{"compound": "rhombohedral GaLaO3", "space_group": "R-3c, no. 167", "method": "DFT (PBE)", "V/N [Å3/atom]": 12.2, "lab value": "volume 11.91 Å³/atom (diffraction)"}
{"compound": "Zr2HfO6", "space_group": "P-3m1, no. 164", "method": "DFT (PBE)", "V/N [Å3/atom]": 11.1}
{"compound": "AgAuIn2O4", "space_group": "P-6m2, no. 187", "method": "DFT (PBEsol)", "V/N [Å3/atom]": 14.6}
{"compound": "Ru5Co4Ni", "space_group": "P4/mmm, no. 123", "method": "MACE-MPA-0 (machine-learned potential)", "V/N [Å3/atom]": 12.6}
{"compound": "wurtzite SiGe", "space_group": "P63mc", "method": "MS2", "V/N [Å3/atom]": 21.4}
{"compound": "Li2Mn3B2", "space_group": "Pbam", "method": "DFT (PBE)", "V/N [Å3/atom]": 10.1}
{"compound": "Ag2Cr3SbO8", "space_group": "R-3m, no. 166", "method": "PBE+U", "V/N [Å3/atom]": 12.6}
{"compound": "orthorhombic TiNiSi", "space_group": "Pnma, no. 62", "system": "+1.5% uniaxial strain along [010]", "method": "MACE-MPA-0 (machine-learned potential)", "V/N [Å3/atom]": 13.3, "lab value": "unstrained TiNiSi (Pnma): volume 13.19 Å³/atom (diffraction)"}
{"compound": "aluminum nitride", "space_group": "P6_3/mmc, no. 194", "method": "rVV10", "V/N [Å3/atom]": 15.7, "lab value": "AlN (P63mc): volume 10.43 Å³/atom (diffraction)"}
{"compound": "HgPbO3", "space_group": "R32, no. 155", "system": "-2% biaxial strain in the (0001) plane", "method": "PET-OMAD-S (machine-learned potential)", "V/N [Å3/atom]": 14.4}
{"compound": "Ba2BiTaO6", "space_group": "P4/mmm", "system": "at 8 GPa", "method": "DFT-LDA", "V/N [Å3/atom]": 14.6}
{"compound": "beta-sodium disulfide", "system": "+2% biaxial strain in the (0001) plane", "method": "CHGNet 0.3.0 (machine-learned potential)", "V/N [Å3/atom]": 23.4, "lab value": "unstrained NaS (R-3m): volume 26.23 Å³/atom (diffraction)"}
{"compound": "Mg2ZnO3", "space_group": "Pmmm", "system": "at 1.5 GPa", "method": "vdW-DF-C09", "V/N [Å3/atom]": 9.5}
{"compound": "Ga4GeTe7", "space_group": "P-3m1, no. 164", "method": "DFT-LDA", "V/N [Å3/atom]": 25.7}
{"compound": "tantalum", "space_group": "Im-3m, no. 229", "system": "at 2 GPa", "method": "MACE-MPA-0 (machine-learned potential)", "V/N [Å3/atom]": 18.1, "lab value": "Ta (Im-3m) at ambient pressure: volume 18.06 Å³/atom (diffraction)"}
{"compound": "dicalcium nitride", "space_group": "R-3m, no. 166", "method": "PET-MAD-S 1.6 (machine-learned potential)", "V/N [Å3/atom]": 23.9, "lab value": "volume 24.02 Å³/atom (298 K, diffraction)"}